Simulation summary

TiSi (Cmmm)
functional: WC
remark: doubtful: it includes the strain energy of another functional's geometry
energy of formation: -0.59 eV/atom
experiment: TiSi (Pnma): formation enthalpy = -39.2 kcal/mol (298 K)

NaNbO3 (sodium niobate) (C2/c, monoclinic)
functional: r2SCAN meta-GGA
energy of formation: -2.68 eV/atom
experiment: NaNbO3 (Pbcm): formation enthalpy = -1315.9 kJ/mol (298 K)

MgInAlO4 (R3m, rhombohedral)
functional: GGA-PBEsol
energy of formation: -2.50 eV/atom

K3Au3Sb2 (R-3m, rhombohedral)
functional: GGA-PBEsol
energy of formation: -0.42 eV/atom

vacancy-ordered double perovskite cesium tin(IV) iodide
functional: PET-MAD-S 1.6 (machine-learned potential)
energy of formation: -1.24 eV/atom

MoB (I41/amd)
functional: PET-OMAD-S (machine-learned potential)
energy of formation: -0.56 eV/atom
experiment: formation enthalpy = -104 kJ/mol (at 298 K)

CoNiCu2 (Cm, monoclinic)
functional: PET-OMat-S (machine-learned potential)
energy of formation: 0.09 eV/atom

BiSbTe3 (Cm, monoclinic)
functional: PET-MAD-S 1.6+D3(BJ) (machine-learned potential)
energy of formation: -0.22 eV/atom